{"compound": "Mg2HgS2Se", "space_group": "P3m1", "system": "neutral Mg vacancy (next to 3 S and 1 Se), 24-atom cell", "method": "PBEsol", "theoretical widest gap near the Fermi level [eV]": 1.075, "theoretical gap between filled and empty levels [eV]": 0.000}
{"compound": "Sr4AlTaO8", "space_group": "C2/m", "system": "nitrogen on the oxygen site (N_O) (next to 1 Ta), 6.25% N-doped", "method": "r2SCAN", "theoretical widest gap near the Fermi level [eV]": 2.081, "theoretical gap between filled and empty levels [eV]": 1.299}
{"compound": "triclinic KIO3", "space_group": "P1", "experimental value": "optical gap 4.02 eV (single crystal, 298 K, optical absorption edge)", "method": "PBE", "theoretical widest gap near the Fermi level [eV]": 2.772, "theoretical gap between filled and empty levels [eV]": 2.772}
{"compound": "GeBi4Te7", "space_group": "P-3m1", "system": "neutral Te vacancy (site 2 of 4), 36-atom cell", "experimental value": "undoped GeBi4Te7 (P-3m1): band gap 0.22 eV (0 K)", "method": "LDA", "remark": "doubtful", "theoretical widest gap near the Fermi level [eV]": 0.222}
{"compound": "Sr2CN2Cl2", "space_group": "C2/m", "method": "PBE0@PBE", "theoretical widest gap near the Fermi level [eV]": 6.290, "theoretical gap between filled and empty levels [eV]": 6.290}
{"compound": "ordered Sn0.5Si0.5O2", "space_group": "P-42_1m", "system": "nitrogen on the oxygen site (N_O) (4-fold site), 12.5% N-doped", "method": "PBEsol", "theoretical widest gap near the Fermi level [eV]": 1.683, "theoretical gap between filled and empty levels [eV]": 0.057}
{"compound": "MgCd5Se3Te3", "space_group": "P3m1", "system": "S substituting for Te (next to 3 Cd and 1 Mg), 1 in 9", "method": "HSE06@PBE", "theoretical widest gap near the Fermi level [eV]": 1.006, "theoretical gap between filled and empty levels [eV]": 1.006}
{"compound": "ordered Ge1.5Si1.5N4", "space_group": "Pm", "method": "PBE", "theoretical widest gap near the Fermi level [eV]": 3.114, "theoretical gap between filled and empty levels [eV]": 3.114}
{"compound": "GaY2N3", "space_group": "P3m1", "system": "C substituting for N (next to 4 Y), 1 in 12", "method": "PBEsol", "theoretical widest gap near the Fermi level [eV]": 0.516, "theoretical gap between filled and empty levels [eV]": 0.000}
{"compound": "YScAlN3", "space_group": "P3m1", "system": "neutral vacancy on the aluminum sublattice (V_Al), periodic cell with 24 atoms", "method": "PBE", "remark": "doubtful: the moment doesn't fit the electron count, so bands are partly filled on this k-mesh", "theoretical widest gap near the Fermi level [eV]": 0.718, "theoretical gap between filled and empty levels [eV]": 0.000}
{"compound": "GaAlO3", "space_group": "R32", "experimental value": "GaAlO3 (alloy, R-3c): band gap 6.45 eV (film, XPS energy-loss onset)", "method": "PBEsol", "theoretical widest gap near the Fermi level [eV]": 4.011, "theoretical gap between filled and empty levels [eV]": 4.011}
{"compound": "ordered CdS0.75Se0.25", "space_group": "P3m1", "system": "neutral antisite sulfur on the selenium sublattice (S_Se), periodic cell with 32 atoms", "method": "PBE0@PBE", "theoretical widest gap near the Fermi level [eV]": 2.499, "theoretical gap between filled and empty levels [eV]": 2.499}